Computed values

We ran DFT-PBEsol on CoFe intermetallic (R-3m, No. 166) and found that its Fermi-surface average of vF is 2.758 10⁵ m/s, its maximum atom-resolved spin moment is 2.361 μB and its ΔE relative to Cmmm is 63.55 meV atom⁻¹. When CoFe (Pm-3m) is measured, the ordered moment is 2.8 μB (for Fe, ordered alloy, approximate, neutron diffraction and magnetization). When MgCdC12 (magnesium cadmium carbide) (P6/mmm, No. 191) (at 20 GPa) is calculated with revTPSS, the electronic DOS in a window of about ±0.4 eV centered on the Fermi energy is 0.173 states/eV per atom. We ran DFT-PBEsol on PdNi6Al intermetallic (P4/mmm, No. 123) ((001) in-plane biaxial strain of +0.8%) and found that its strain perpendicular to the (001) plane is -1.035 %. We ran MACE-MPA-0 (machine-learned potential) on Nb2TiRe (P2/m) and found that its formation enthalpy is -0.2 eV/atom. We ran DFT-r2SCAN on potassium hexabromoselenate(IV) (Fm-3m, No. 225) (remark: doubtful) and found that its hole effective mass (harmonic mean over directions) is 1.077 m₀. When γ-calcium orthosilicate ((100) in-plane biaxial strain of +1%) is calculated with PET-OMat-S (machine-learned potential), the atomic volume is 14 Å3/atom. Measurements on unstrained Ca2SiO4 (Pnma) find a volume of 13.81 Å³/atom (diffraction). When Fe6Co5Ni intermetallic (Pmmm, No. 47) (uniaxial [010] strain of +1.6%, laterally clamped) is calculated with DFT-PBE, the mean NN distance is 2.473 angstrom, the shortest center-to-vertex distance in the Co coordination polyhedron is 2.468 angstrom and the largest Co–ligand distance in the first coordination shell is 2.484 angstrom. We ran PBE0@PBE on Zn3SSe2 (I-4m2, No. 119) (uniaxial [001] strain of -3%, laterally clamped) and found that its calculated Eg (direct) is 3.444 eV. We ran SevenNet-l3i5 (machine-learned potential) on Sr2Ag5Cd5 intermetallic (P-6m2, No. 187) and found that its wavenumber of the lowest-lying optical phonon at the Brillouin zone centre (negative if imaginary) is 33.04 cm^-1. We ran SevenNet-0 (machine-learned potential) on B2 cobalt monoaluminide (Pm-3m, No. 221) and found that its formation enthalpy is -0.6 eV/atom. Measurements on it find a formation enthalpy of -110.5 kJ/mol (cubic, 298 K). We ran DFT-PBE on zinc-blende InP (F-43m) (-1.2% biaxial strain in the (001) plane) and found that its hole effective mass (harmonic mean over directions) is 0.130 m₀. In the lab, unstrained InP (sphalerite, F-43m) shows a hole mass of 0.4 m_e. When Al3As2Sb (P3m1, No. 156) is calculated with PET-OMat-S (machine-learned potential), the G_VRH is 34.05 GPa, the polycrystalline Young's modulus (Hill) is 85.64 GPa, the elastic tensor component C11 is 108.0 GPa, the elastic tensor component C12 is 34.98 GPa, the elastic tensor component C13 is 30.44 GPa and the elastic tensor component C33 is 123.0 GPa.